Calculated properties

compound; space group; case; theory; result; lab value
LaYRhNi; Amm2; -; r²SCAN; "lattice parameter along the a axis 4.194 Å; b-axis lattice constant 3.873 Å; length of lattice vector c 10.76 Å; mass density 7.403 g/cc; avg. NN distance r_NN 2.817 Å"; -
SnSi7; P3m1; +2.4% biaxial strain in the (0001) plane; r²SCAN; "lattice parameter along the a axis 4.020 Å; length of lattice vector c 12.96 Å; mass density 2.888 g/cc; avg. NN distance r_NN 2.402 Å; minimum distance from Sn to its nearest neighbors 2.527 Å; longest Sn–neighbour distance in the first coordination sphere 2.607 Å"; -
ZrSn2; Fddd; -; r²SCAN; "lattice parameter along the a axis 5.676 Å; b-axis lattice constant 9.662 Å; length of lattice vector c 9.969 Å; mass density 7.986 g/cc; avg. NN distance r_NN 2.975 Å"; a = 5.643, b = 9.574, c = 9.927 Å (C54 (TiSi2 type), powder XRD, on the paper's own axes)
In2AlAsSb2; P3m1; -; r²SCAN; "lattice parameter along the a axis 4.441 Å; length of lattice vector c 10.86 Å; mass density 5.146 g/cc; avg. NN distance r_NN 2.645 Å"; -
In3GaN4; R-3m; -; r²SCAN; "lattice parameter along the a axis 3.217 Å; length of lattice vector c 31.61 Å; mass density 8.269 g/cc; avg. NN distance r_NN 2.260 Å"; -
Al4GeO8; C2/m; uniaxially strained by +2% along [100]; r²SCAN; "lattice parameter along the a axis 11.96 Å; b-axis lattice constant 2.897 Å; length of lattice vector c 9.157 Å; mass density 3.948 g/cc; avg. NN distance r_NN 1.795 Å; minimum distance from Al to its nearest neighbors 1.747 Å"; unstrained Al4GeO8 (phase not stated): density 3.63 g/cm³
BaCaAu2; P4/mmm; -; r²SCAN; "lattice parameter along the a axis 3.823 Å; length of lattice vector c 7.524 Å; mass density 8.629 g/cc; avg. NN distance r_NN 3.211 Å"; -
CdZn4O5; R3m; (0001)-plane biaxial strain: +2%; HSE; "lattice parameter along the a axis 3.357 Å; length of lattice vector c 40.03 Å; mass density 5.788 g/cc; avg. NN distance r_NN 1.995 Å; minimum distance from O to its nearest neighbors 1.961 Å; longest O–neighbour distance in the first coordination sphere 2.216 Å"; -
Hf2ZrN2; R3m; -; r²SCAN; "lattice parameter along the a axis 3.214 Å; length of lattice vector c 23.75 Å; mass density 11.16 g/cc; avg. NN distance r_NN 2.242 Å"; -
rhombohedral lanthanum gallate; R-3c; -; r²SCAN; "lattice parameter along the a axis 5.531 Å; length of lattice vector c 13.35 Å; mass density 7.229 g/cc; avg. NN distance r_NN 2.066 Å; minimum distance from La to its nearest neighbors 2.428 Å; longest La–neighbour distance in the first coordination sphere 2.428 Å"; "a = 5.579, c = 13.54 Å (high-temperature, LaAlO3 type, high-temperature phase, hexagonal axes); LaGaO3 (perovskite, Pnma): density 7.208 g/cm³ (from unit-cell volume)"
TiSi2; P21/m; -; r²SCAN; "lattice parameter along the a axis 3.529 Å; b-axis lattice constant 3.563 Å; length of lattice vector c 6.985 Å; mass density 4.066 g/cc; avg. NN distance r_NN 2.489 Å; mean nearest-neighbour (NN) distance of titanium for a coordination number of 10 2.658 Å"; TiSi2 (Fddd): density 4.07 g/cm³
Sr6SiGeO2; Imm2; at 0.5 GPa; r²SCAN; "lattice parameter along the a axis 7.089 Å; b-axis lattice constant 10.05 Å; length of lattice vector c 7.131 Å; mass density 4.304 g/cc; avg. NN distance r_NN 2.663 Å; minimum distance from Ge to its nearest neighbors 3.162 Å"; -
CsRbCaCl4; I4mm; (001)-plane biaxial strain: +2.4%; r²SCAN; "lattice parameter along the a axis 5.481 Å; length of lattice vector c 16.75 Å; mass density 2.642 g/cc; avg. NN distance r_NN 2.886 Å; minimum distance from Rb to its nearest neighbors 3.313 Å; longest Rb–neighbour distance in the first coordination sphere 3.890 Å"; -
Ruddlesden–Popper Sr4Ti3O10; -; (001)-plane biaxial strain: +1%; r²SCAN; "lattice parameter along the a axis 3.944 Å; length of lattice vector c 27.96 Å; mass density 4.994 g/cc; avg. NN distance r_NN 2.108 Å; minimum distance from Ti to its nearest neighbors 1.933 Å; longest Ti–neighbour distance in the first coordination sphere 1.979 Å"; unstrained Sr4Ti3O10 (Ruddlesden-Popper n=3, I4/mmm): a = 3.9 Å
NiAuSn2; P-3m1; -; r²SCAN; "lattice parameter along the a axis 4.123 Å; length of lattice vector c 5.309 Å; mass density 10.48 g/cc; avg. NN distance r_NN 2.635 Å"; a = 4.124, c = 5.292 Å (single crystal, X-ray diffraction)
Ga2SbSe4; I4/m; -; r²SCAN; "lattice parameter along the a axis 7.691 Å; length of lattice vector c 6.358 Å; mass density 5.096 g/cc; avg. NN distance r_NN 2.497 Å; mean nearest-neighbour (NN) distance of selenium for a coordination number of 2 2.430 Å"; -